Calculated properties

When InNa$_{2}$CsCl$_{6}$ [R3, No. 146] is calculated with PBEsol, the bulk elastic modulus is 15 GPa. We ran PBEsol on V$_{4}$C$_{3}$O [Cmmm, No. 65] (remark: without LO-TO splitting) and found that its highest optical phonon frequency at Γ is 819 cm-1. When Ti3Sn [Pm-3m] (-0.5% uniaxial strain along [111]) is calculated with vdW-DF-cx, the calculated energy gap is 0.00 eV. When rocksalt TiC [Fm$\bar{3}$m, No. 225] is calculated with WC, the average volume per atom is 9.9 Å3/atom. Measurements on TiC (Fm-3m) find a volume of 10.13 Å³/atom (diffraction). We ran r²SCAN on VWO5 [Amm2] and found that its net spin moment is 0.13 Bohr magnetons per atom. We ran PBEsol+DMFT on NiCN2 [P-6m2] and found that its calculated energy gap is 2.11 eV. We ran r²SCAN on MgCd2Te3 [Cmc21] (-0.75% uniaxial strain along [001]) and found that its softest optical mode frequency at q = 0 (negative if unstable) is 30.77 cm-1, its mean electronic dielectric constant ε$_{∞}$ is 6.345 and its polarization-averaged long-wavelength refractive index is 2.519. When Zn$_{3}$Mg$_{2}$Se$_{5}$ [I4/mmm, No. 139] is calculated with r²SCAN, the density of states within about 0.2 eV of the Fermi energy is 0.137 states/eV per atom. When chalcopyrite MgSiAs$_{2}$ (+5.4% shear, axes [001] and [100]) is calculated with SevenNet-l3i5+D3(BJ) (machine-learned potential), the strain energy per atom is 6.200 meV/atom and the shearing stress (τ) is 1.578 GPa. When CuMoTi$_{2}$ [P4/mmm, No. 123] is calculated with SCAN, the formation enthalpy is -0.19 eV/atom. We ran PET-MAD-S 1.6 (machine-learned potential) on SrBa$_{3}$Ra$_{2}$Se$_{6}$ [Cm, No. 8] and found that its average volume per atom is 36.6 Å3/atom. When GaInSTe [P$\bar{3}$m1, No. 164] ((0001) in-plane biaxial strain of -1.5%, no out-of-plane cell relaxation) is calculated with rVV10, the strain energy per atom is 3.415 meV/atom and the ⟨σ$_{∥}$⟩ (tension positive) is -1.283 GPa. When In$_{2}$SSe$_{2}$ [Imm2, No. 44] is calculated with PET-MAD-S 1.6+D3(BJ) (machine-learned potential), the isotropic shear modulus μ (Hill approximation) is 14.43 GPa, the Young's modulus E in the Hill approximation is 36.82 GPa, the VRH Poisson's ratio is 0.276, the longitudinal sound speed in the polycrystalline material is 3.059 km s⁻¹, the S-wave velocity of the polycrystalline material is 1.701 km s⁻¹ and the Debye temperature from elastic constants is 185.8 K. We ran BEEF-vdW on CdCu$_{2}$SiS$_{2}$Te$_{2}$ [C2, No. 5] (-2% [001] uniaxial strain) and found that its average volume per atom is 24.3 Å3/atom. When CuSnBi [F-43m] (at 1.5 GPa) is calculated with PBEsol (remark: without LO-TO splitting), the highest optical phonon frequency at Γ is 119 cm-1. We ran r²SCAN on MnAuCaSi$_{2}$ [I$\bar{4}$m2, No. 119] (remark: without LO-TO splitting) and found that its highest optical phonon frequency at Γ is 419 cm-1. We ran PET-OMAD-S (machine-learned potential) on GaRuY [P$\bar{6}$m2, No. 187] and found that its bulk elastic modulus is 108 GPa. When anatase TiO$_{2}$ [I4$_{1}$/amd, No. 141] is calculated with BEEF-vdW, the average volume per atom is 11.8 Å3/atom. Experiment gives it a volume of 11.36 Å³/atom (diffraction). We ran r²SCAN on Cs2KInCl6 [R-3] (remark: doubtful: the cell and its end members may not have kept one structure) and found that its energy relative to the composition-weighted average of K$_{3}$InCl$_{6}$ and Cs$_{3}$InCl$_{6}$ in their R$\bar{3}$ forms is -32.49 meV/atom. When AlZn$_{2}$Sr$_{2}$ [Immm, No. 71] is calculated with MACE-MPA-0 (machine-learned potential), the softest optical mode frequency at q = 0 (negative if unstable) is 68.98 cm-1. We ran LDA on Y2AgCu3 [P4mm] and found that its density of states within about 0.2 eV of the Fermi energy is 0.436 states/eV per atom. We ran PBEsol on Ga$_{2}$TeS$_{5}$ [P1, No. 1] and found that its mean electronic dielectric constant ε$_{∞}$ is 6.792 and its polarization-averaged long-wavelength refractive index is 2.606. We ran HSE06 on Cu$_{2}$NiMo [P4mm, No. 99] and found that its average volume per atom is 12.4 Å3/atom. We ran LDA on Pt4Ni [C2/m] and found that its net spin moment is 0.22 Bohr magnetons per atom. When Cd2HfO4 [Cmmm] is calculated with MACE-MPA-0 (machine-learned potential), the average volume per atom is 14.2 Å3/atom. We ran RPA@r2SCAN on Co$_{2}$N [Pnnm, No. 58] and found that its formation enthalpy is 0.23 eV/atom. When TaPtS3Se [Pm] is calculated with TPSS, the calculated energy gap is 0.00 eV. When Y$_{2}$Se$_{3}$ [C2/m, No. 12] is calculated with ωB97X, the calculated minimum vertical band gap is 6.996 eV. We ran HSE06 on MnCu$_{2}$SiSe$_{4}$ [I$\bar{4}$2m, No. 121] (keeping the Cu$_{2}$CdSiSe$_{4}$ lattice) (remark: without LO-TO splitting) and found that its highest optical phonon frequency at Γ is 407 cm-1. We ran r²SCAN on B2 HfCo [Pm$\bar{3}$m, No. 221] (remark: not the ground state) and found that its D$_{calc}$ is 12.37 g/cm³, its lattice parameter a is 3.170 Å and its average nearest-neighbor distance at the 8-coordinate Hf site is 2.746 Å. Experimentally, it has a = 3.164 Å (CsCl type). When Si$_{2}$Te$_{3}$ [P$\bar{3}$1m, No. 162] is calculated with r²SCAN (remark: doubtful: it includes the strain energy of another functional's geometry), the formation enthalpy is 0.00 eV/atom. Experimentally, Si2Te3 (P-31c) has a formation enthalpy of -18.3 kcal/mol (mass spectrometry of vapour). When ZnCdMg$_{2}$Te$_{4}$ [Pmm2, No. 25] is calculated with HSE06, the average distance d$_{avg}$ from Mg to the 4 nearest atoms is 2.791 Å.